PBEsol predicts that tetragonal Ir2ZnZr [P4/mmm, No. 123] (biaxially strained by +1.5% in the (110) plane, cell otherwise fixed) has a calculated bandgap energy of 0.00 eV.
PBEsol predicts that NbMoIr2Al4 [P-4m2] has an enthalpy of formation of -0.39 eV per atom.
DD-RSH-CAM gives chalcopyrite MgSiAs2 [I-42d] (+1.8% shear strain between [001] and [100]) a calculated bandgap energy of 1.84 eV. Experiment gives unstrained MgSiAs2 (I-42d) an optical gap of 1.83 eV (at an unstated temperature).
LDA predicts that zinc-blende MgSe has a cell volume per atom of 25.3 A^3/atom.
r2SCAN gives h-Al2Ti (-3% equibiaxial strain in (100)) a lowest optical-branch frequency at the BZ center (negative for an imaginary mode) of 222.0 cm^-1.
r2SCAN+D3(BJ)-ATM predicts that tetragonal BrCs2INa2O [I4mm, No. 107] (remark: doubtful) has a m_h* (harmonic average over directions) of 2.127 mₑ.
HSE12 predicts that hexagonal GaN2SiV4 [P-6m2, No. 187] has a calculated bandgap energy of 0.00 eV.
r2SCAN gives B3N2P [I-4m2] (-1.5% biaxial strain in the (110) plane) an energy relative to the unstrained structure of 7.640 meV/atom and an average in-plane stress (σ_xx + σ_yy)/2 (tensile > 0) of -10.46 GPa.